Calculated properties

According to DFT (PBE), hexagonal Ti3NbAl2C2 (P-6m2) (remark: doubtful: it includes the strain energy of another functional's geometry) has a total-energy difference E − E(ordered P3m1) of -0.382 meV/atom.

At the PET-OMat-S (machine-learned potential) level, tetragonal CuNi3Zn4 (I4/mmm) (-0.8% (001) biaxial strain) shows a volume of 12 Å^3/atom.

At the DFT (LDA) level, a sheet of Mo2SSe3 (+1.6% uniaxial strain along a shortest lattice vector) (remark: doubtful) shows an E_vac − E_VBM of 5.4 eV.

At the DFT (PBEsol) level, tetragonal YAlN2 (P4/mmm) shows a computed direct gap Eg,dir of 0.483 eV.

According to DFT (PBEsol), rhombohedral ordered Cd0.5Hg0.5S0.5Te0.5 (R3m) (remark: without LO-TO splitting) has a highest optical phonon frequency at Γ of 257 cm^-1.

According to DFT (PBE), La4Y2O9 (C2/m) (+3% biaxial strain in the (001) plane, other dimensions held) has a hole conductivity effective mass (directional harmonic mean) of 1.511 mₑ, an E_strained − E_unstrained of 18.45 meV/atom and a ⟨σ∥⟩ (tension positive) of 5.948 GPa.

According to DFT (r2SCAN), monoclinic ordered Sc0.5Al0.5N (Cm) (uniaxial ε_[001] = +3%, ε⊥ = 0) has an electron effective mass m* of 1.35 mₑ.

According to DFT (PBEsol), orthorhombic VWSe4 (Cmmm) has an E_f of -0.3 eV atom⁻¹.

According to DFT (PBE), MgMnTe2 (P-4m2) (-1.2% uniaxial strain along [001]) has a magnetic moment of 0.0 μ_B/atom.

At the DFT (PBEsol) level, orthorhombic SrPbTi2O6 (Pmm2) (remark: doubtful) shows a hole conductivity effective mass (directional harmonic mean) of 1.436 mₑ.

At the PET-OMAD-S (machine-learned potential) level, monoclinic Ge11Si (Cm) shows a minimum optical phonon frequency ω_min at the Γ point (imaginary modes negative) of 58.71 cm^-1.

According to r2SCAN+rVV10, orthorhombic ordered Ta0.5Nb0.5As0.5P0.5 (Imm2) (ε_[010] = +0.8%, uniaxial) has an electronic density of states near the Fermi level (within about 0.2 eV) of 0.134 states/eV per atom.

At the DFT (PBEsol) level, trigonal ordered In0.125Al0.875N (P3m1) shows a volume of 11 Å^3/atom.

At the r2SCAN+D3(BJ) level, triclinic Al2Ge4O11 (P-1) shows a lattice parameter a of 5.278 angstrom, a lattice parameter b of 5.299 angstrom, a lattice constant c of 9.444 angstrom, a crystal density of 3.782 g/cc, an average nearest-neighbor distance ⟨dNN⟩ of 1.737 angstrom and a smallest first-neighbour distance of oxygen of 1.687 angstrom.

At the rev-vdW-DF2 level, monoclinic BiMnS3 (C2/m) (+2.25% (010) biaxial strain) shows a lattice parameter a of 6.555 angstrom, a lattice parameter b of 10.73 angstrom, a lattice constant c of 6.725 angstrom, a crystal density of 5.377 g/cc, an average nearest-neighbor distance ⟨dNN⟩ of 2.405 angstrom and a smallest first-neighbour distance of bismuth of 2.704 angstrom.

At the DFT (LDA) level, Sm2YCdZn4 (R-3m) (-1% uniaxial strain along [0001]) shows a mean transverse normal strain of 0.195 %.

At the DFT (PBE) level, monoclinic ordered Sn1.5Ge0.5SiN4 (C2) (ε_[010] = -0.8%, uniaxial) shows a d_max from Ge to its first coordination shell of 1.911 angstrom and a mean transverse normal strain of 0.315 %.

At the SevenNet-0+D3(BJ) (machine-learned potential) level, InScO3 (R3m) shows a minimum optical phonon frequency ω_min at the Γ point (imaginary modes negative) of 105.7 cm^-1.

According to Stillinger-Weber (force field), a nanosheet of W2MoS6 (strained -1% along both in-plane axes) has an E_strained − E_unstrained of 2.673 meV/atom and a mean in-plane stress (σxx + σyy)/2 (negative in compression) of -1.558 N/m.

At the DFT (LDA) level, orthorhombic CoNiGeSi (Pmc2_1) (uniaxial ε_[100] = +3%, ε⊥ = 0) shows an electronic density of states near the Fermi level (within about 0.2 eV) of 0.360 states/eV per atom.

According to DFT (LDA), D022 Mn3Ga (I4/mmm) has an electronic density of states near the Fermi level (within about 0.2 eV) of 1.049 states/eV per atom, an average electron speed at the Fermi level of 2.466 10⁵ m/s, a spin polarization near the Fermi level of -40.31 % and a largest on-site spin moment of 2.221 μB. When it is measured, the ordered moment is 2 μB (powder, for Mn, neutron diffraction).

At the DFT (LDA) level, hexagonal Hf2W3N5 (P-6m2) (remark: doubtful: it includes the strain energy of another functional's geometry) shows an E_f of -1.0 eV atom⁻¹.

According to DFT (PBEsol), 3C-SiC (F-43m) (+3% biaxial strain in the (110) plane, other dimensions held) has a static relative permittivity of 11. Experiment gives unstrained SiC (3C, F-43m) a static permittivity of 9.7 (300 K).

At the DFT (PBEsol) level, L12 PdCu3 (Pm-3m) (initial space group P4/mmm, form 2) shows an electronic density of states near the Fermi level (within about 0.2 eV) of 0.387 states/eV per atom.